Calculated properties

crystal & space group & case & theory & remark & result & expt. \\
\hline
yttrium titanium oxide (YTiO) & P4/nmm, tetragonal & - & PBEsol & - & ΔEf -1.99 eV/atom & - \\
vacancy-ordered double perovskite Cs2GeCl6 & Fm-3m, cubic & - & GW (G₀W₀@r2SCAN) & - & calculated E_gap 5.50 eV & - \\
Na2GeBrCl3 & Amm2 & - & LDA & doubtful: the cell and its end members may not have kept one structure & energy relative to the composition-weighted average of Na2GeBr4 and Na2GeCl4 in their Cmmm forms -10.73 meV atom⁻¹ & - \\
beryllium zinc lead telluride (BeZnPbTe3) & Cc, monoclinic & - & r2SCAN & without LO-TO splitting & ω_max(Γ) 438 cm-1 & - \\
copper tungsten selenide (CuWSe4) & P2/c, monoclinic & - & LDA & doubtful: it includes the strain energy of another functional's geometry & ΔEf -0.14 eV/atom & - \\
Cr3WSb8 & P422 & - & r2SCAN+rVV10 & - & magnetic moment 0.79 Bohr magnetons per atom & - \\
tin platinum germanide (SnPtGe) & F-43m, cubic & using the SnCoGe cell parameters & HSE06 & - & calculated E_gap 0.00 eV & - \\
Ca3Tl3SeS2Cl3 & Cm & - & rVV10 & - & V/N 28.6 Å³/atom & - \\
ordered Cs1.5Na0.5Mo0.5W0.5O4 & P3m1, trigonal & -1% biaxial strain parallel to (0001) & PBEsol & - & V/N 19.8 Å³/atom & - \\
K3RbBr4 & Cmmm & - & r2SCAN+D4 & - & hole conductivity effective mass (directional harmonic mean) 1.409 m₀ & - \\
TiNi4Au & F-43m & - & HSE06 & - & ΔEf -0.20 eV/atom & - \\
zirconium nickel silicide (ZrNi2Si2) & I4/mmm, tetragonal & - & r2SCAN & - & lattice parameter a 3.749 angstrom; c-axis length 9.647 angstrom; mass per unit volume 6.484 g/cm3; mean distance to the closest neighbouring atom 2.381 angstrom; shortest Zr–neighbor distance in the first coordination shell 2.895 angstrom; longest Zr–X distance (X = first-shell neighbor) 3.055 angstrom & a = 3.75, c = 9.68 Å (diffraction) \\
HgZn2Te3 & C2221 & - & DD-RSH-CAM & - & calculated lowest direct band-gap energy E_dir 1.524 eV & - \\
yttrium palladium arsenide (YPdAs) & F-43m, cubic & - & HSE06 & - & V/N 21.1 Å³/atom & - \\
Ti-V-Ni compound TiVNi6 & Cmmm, orthorhombic & - & SevenNet-0 (machine-learned potential) & - & K0 209 GPa & - \\
PH2F3 & Cmcm & - & PBEsol+D3 & without LO-TO splitting & ω_max(Γ) 2542 cm-1 & - \\